Simulation summary

When tetragonal MoNa2Se4 (I-42m) is calculated with DFT (r2SCAN), the crystal density is 3.65 g/cm3, the decomposition energy (negative if stable) is 105 meV atom⁻¹ and the cohesion energy is 3.34 eV atom⁻¹.
When orthorhombic Na2NiP2 (Cmcm) is calculated with DFT (r2SCAN), the electronic part of the relative permittivity (ε_el) is 13.96, the wavenumber of the softest optical phonon is 70 cm^-1, the highest phonon frequency at Γ with the non-analytical term correction is 497 cm^-1, the maximum principal refractive index n_max is 5.01 and the average Ni BEC is 0.01 e.
We ran r2SCAN+rVV10 on cubic AsCl3Mg3 (Pm-3m) and found that its average volume per atom is 21 Å3/atom.
We ran DFT (r2SCAN) on trigonal CaSb2Sr2 (P-3m1) and found that its net spin moment is 0.0 μ_B/atom.
When tetragonal Ag2S4SiSr (I-42m) is calculated with DFT (r2SCAN), the crystal density is 4.34 g/cm3, the decomposition energy (negative if stable) is -13 meV atom⁻¹ and the cohesion energy is 4.02 eV atom⁻¹. In the lab, it shows a density of 4.379 g/cm³ (tetragonal, X-ray density).
We ran phonons alone in PBEsol, at 300 K on Ba2Ag3Cd (Imm2) and found that its electron λ_mfp(300 K) is 5.7 nm.
We ran hybrid DFT (HSE06) on rhombohedral Ba2O6PaSb (R3) and found that its calculated bandgap is 3.5 eV.
We ran an independent-particle absorption spectrum (r2SCAN+rVV10, shifted to HSE06's gap) on rhombohedral As2CsCu3K2 (R-3m) and found that its birefringence (λ = 589 nm) is 0.447, its RI at 589 nm is 3.20 and its calculated absorption onset relative to the band gap is 0.11 eV.
When rhombohedral In2P2Sr (R-3m) is calculated with hybrid DFT (HSE06), the calculated bandgap is 0.8 eV.
We ran phonons alone in r2SCAN, at 300 K on tetragonal Os3ScTi2 (P4/mmm) and found that its r2SCAN electron mean free path at 300 K is 26.6 nm.
We ran hybrid DFT (HSE06) on trigonal AsBiGeO6 (P312) and found that its calculated minimum direct band gap is 4.31 eV, its crystal density is 7.09 g/cm3 and its decomposition energy (negative if stable) is 15 meV atom⁻¹.
When RbCaAs (P4/nmm) is calculated with hybrid DFT (HSE06), the calculated minimum direct band gap is 2.32 eV.
When ThZnGa (Immm) is calculated with r2SCAN+rVV10, the bandwidth of hyperbolic dispersion is 0.00 eV, the CIE 1976 a,b chroma is 2, the CIELAB L* is 79, the a* (+ red, − green) is 1, the CIELAB b* is -1 and the lowest of the three principal plasma energies is 3.17 eV.
We ran r2SCAN+rVV10 on tetragonal Ac2PdSb2Te2 (P4mm) and found that its enthalpy of formation is -1.3 eV atom⁻¹.
We ran DFT-PBEsol on tetragonal N3TiZr2 (I4/mmm) and found that its electrical resistivity at 300 K is 24 μΩ-cm.
We ran DFT (r2SCAN) on trigonal CrLiO4Rb (P31c) and found that its crystal density is 3.02 g/cm3, its decomposition energy (negative if stable) is -11 meV atom⁻¹ and its cohesion energy is 4.61 eV atom⁻¹.
We ran DFT (r2SCAN) on tetragonal La3Po4 (I4_1/amd) and found that its enthalpy of formation is -1.5 eV atom⁻¹.
We ran DFT (r2SCAN) on hexagonal Mg2Th (P6_3/mmc) and found that its enthalpy of formation is 0.0 eV atom⁻¹. In experiments on Mg2Th (phase not stated), the formation enthalpy is -7.5 kcal/mol (298 K).
We ran r2SCAN+rVV10, averaged at 300 K on trigonal Br6Cu2Pt (P-31m) and found that its average hole effective mass is 0.99 m_0.
When orthorhombic Cu2GeTe3 (Imm2) is calculated with r2SCAN+rVV10, the crystal density is 6.11 g/cm3, the decomposition energy (negative if stable) is 15 meV atom⁻¹, the cohesion energy is 3.40 eV atom⁻¹ and the electronic density of states at the Fermi level N(E_F) is 0.15 per eV per atom. When Cu2GeTe3 (phase not stated) is measured, the density is 6.13 g/cm³ (300 K).
When orthorhombic BiO4Pa (Pmmn) is calculated with BEEF-vdW, the enthalpy of formation is -2.6 eV atom⁻¹.
We ran DFT (r2SCAN) on HoPd2Sn (Fm-3m) and found that its average volume per atom is 19 Å3/atom. When it is measured, the volume is 18.84 Å³/atom (diffraction).
We ran hybrid DFT (HSE06) on triclinic F8PbPt (P-1) and found that its calculated bandgap is 3.3 eV.
When Cs4AuCl3 (P4/mmm) is calculated with hybrid DFT (HSE06), the calculated bandgap is 3.3 eV.
When Rb2Sr(TeO3)2 (R-3) is calculated with DFT (r2SCAN), the net spin moment is 0.0 μ_B/atom.
We ran an independent-particle absorption spectrum (r2SCAN, shifted to HSE06's gap) on monoclinic K2Te3 (C2/c) (gap: HSE06, wavelength: 589, thickness: 500) and found that its calculated absorption onset relative to the band gap is 0.66 eV, its maximum theoretical power conversion efficiency (PCE) of a solar absorber layer 500 nm thick is 15.7 % and its birefringence (λ = 589 nm) is 3.408.
We ran a calculation of effective masses (r2SCAN on HSE06's structure, without spin-orbit coupling) on trigonal As2O6Sn (P-31m) and found that its r²SCAN mean hole effective mass m_h* is 0.59 m_0, its DOS effective mass of electrons m_de is 0.34 m_0, its minimum directional electron effective mass is 0.31 m_0, its electron effective mass in the heaviest direction is 0.38 m_0, its splitting between the lowest and next conduction bands at the conduction band minimum is 2.25 eV and its DOS effective mass m_d* for holes is 0.99 m_0.
We ran r2SCAN+rVV10 on cubic AgCl6Cs2Ga (Fm-3m) and found that its maximum eigenvalue of the hole effective-mass tensor is 0.88 m_0, its splitting between the top two valence bands at the VBM is 0.00 eV, its closest approach in energy of the next band to the lowest conduction band in the vicinity of the CBM is 4.38 eV, its smallest separation ΔE_min to the next band for near-edge hole states is 0.00 eV, its highest conduction- or valence-band effective mass m* in any direction is 0.88 m_0 and its maximum DOS mass m_d* of the two carrier types is 5.41 m_0.
When WMoTe4 (P-6m2) is calculated with HSE06+D3, the enthalpy of formation is -0.2 eV atom⁻¹.
When orthorhombic BaTe3 (Cmcm) is calculated with DFT (r2SCAN), the photon-energy span of the optically clear window above the lowest-lying plasmon mode is 0.17 eV, the bandwidth of hyperbolic dispersion is 1.26 eV, the CIE 1976 a,b chroma is 3, the CIELAB L* is 85, the a* (+ red, − green) is 3 and the CIELAB b* is 2.
We ran DFT-PBEsol on orthorhombic AuBaLiSr (Pmmn) and found that its electrical resistivity at 300 K is 48 μΩ-cm.
When hexagonal CoSb (P6/mmm) is calculated with DFT (r2SCAN), the crystal density is 8.83 g/cm3, the decomposition energy (negative if stable) is 224 meV atom⁻¹, the cohesion energy is 3.51 eV atom⁻¹ and the electronic density of states at the Fermi level N(E_F) is 0.35 per eV per atom. Experimentally, CoSb (P63/mmc) has a density of 8.8 g/cm³.